DFT results

anduoite (RuAs2); r2SCAN+rVV10; V/N: 16.7 A^3/atom [experiment: volume = 16.61 Å³/atom (diffraction)]
MgCu2SnSe4 (space group C2/m); PET-OMAD-S (machine-learned potential) (remark: doubtful: it relaxed to a cell whose proportions differ from the given one's by over 8%); V/N: 19.1 A^3/atom
zinc-blende ZnO; r²SCAN; V/N: 11.9 A^3/atom [experiment: ZnO (P63mc): volume = 11.90 Å³/atom (298 K, diffraction)]
TiMoN2 (space group P-6); PET-OMat-S (machine-learned potential); C44: 129.3 GPa; ν_VRH: 0.287; aggregate compressional wave velocity V_P: 8.085 km/s; polycrystalline transverse sound velocity: 4.416 km/s; elastic Debye temperature θ_D: 669.0 K
PbS2 (space group I4/mcm), +0.5% biaxial strain in the (100) plane; PBEsol; V/N: 23.0 A^3/atom
InGa2BN4 (space group P3m1); PBE; V/N: 11.3 A^3/atom
FeCoPdNi (space group Pmmm); r²SCAN; total magnetic moment per atom: 1.45 μ_B/atom [experiment: Fe0.25Co0.25Ni0.25Pd0.25 (alloy, Fm-3m): saturation moment per atom = 1.458 μB (50 K, isothermal magnetization curve)]
HfZrNi6 (space group P-6m2); PET-OMat-S (machine-learned potential); V/N: 13.0 A^3/atom